| formula | space group | case | theory | calculated bandgap energy [eV] | measured |
|---|---|---|---|---|---|
| Ta3AsTe3 | P63/m, #176 | - | r²SCAN+rVV10 | 0.00 | - |
| TaAlO4 | C2/m, #12 | - | G0W0 with spin-orbit coupling | 6.75 | - |
| MoHfSi | Pnma, #62 | - | r²SCAN | 0.00 | - |
| CsScSe2O6 | P63, #173 | - | HSE06 | 5.84 | CsScSe2O6 (Pnma): optical gap = 5.2 eV (298 K, UV-vis diffuse reflectance) |
| Mg5TeSe4 | I-4m2, #119 | - | an optimally tuned hybrid with spin-orbit coupling | 3.70 | - |
| InBiBa2Se5 | Cmc21, #36 | - | HSE06 | 1.78 | band gap = 1.4 eV |
| Zn16Hg8Mg8CSe32 | Cm, #8 | non-spin-polarized | r²SCAN+rVV10 | 1.08 | - |
| Cd4TeS3 | R3m | - | HSE06 | 0.67 | - |